Calculated properties

We ran r²SCAN+rVV10 on BaTeSe2 (Pm, no. 6) and found that its theoretical E_gap is 0.00 eV. We ran r2SCAN on CuHg2AlSe4 (I-4, no. 82) and found that its ΔEf is -0.51 eV per atom. We ran r2SCAN on the (1 0 0) surface of DyS (Fm-3m, no. 225) and found that its E_vac − EF is 2.28 eV. When Ga4SnSb2Te (I-4) is calculated with HSE06+D3, the atomic volume is 28.1 A^3/atom. We ran r²SCAN+D4 on PtV2S7 (C2/m, no. 12) and found that its ΔEf is -0.66 eV per atom. When ScNi6As4 (P-6m2) is calculated with r2SCAN, the modulus of rigidity is 53 GPa and the tensile modulus is 143 GPa. We ran r2SCAN on Ce3GaC (Pm-3m) and found that its modulus of rigidity is 44 GPa and its tensile modulus is 107 GPa. When BiInO4 (Cmmm, no. 65) is calculated with a search for hops corrected in HSE06 (with a learned potential, which alone relaxed some or all structures) (remark: here with no correction for the supercell's size), the O vacancy migration barrier for 3D diffusion (HSE06) is 1.23 eV. When KScS2 (R-3m, no. 166) is calculated with r²SCAN+rVV10, the atomic volume is 22.7 A^3/atom. Experiment gives KScS2 (R-3m) a volume of 22.76 Å³/atom (292 K, diffraction). When K2ZnSb(SH)S3 (P-1, no. 2) is calculated with r2SCAN, the ΔEf is -0.92 eV per atom. We ran r²SCAN+rVV10 on Nb3As (P42/n, no. 86) and found that its modulus of rigidity is 70 GPa and its tensile modulus is 188 GPa. When CdV2O6 (C2/m, no. 12) is calculated with HSE06, the ΔEf is -2.17 eV per atom. When Sr2MgAg2 (C2/c) is calculated with revTPSS, the atomic volume is 28.8 A^3/atom. When chalcopyrite BeSiN2 (I-42d, no. 122) is calculated with r2SCAN, the net magnetization is 0.00 μ_B/atom. When Sr3Zn3Al2 (Cmcm, no. 63) is calculated with r2SCAN, the net magnetization is 0.00 μ_B/atom. When ThFe2SiC (Cmcm) is calculated with r2SCAN, the atomic volume is 14.9 A^3/atom.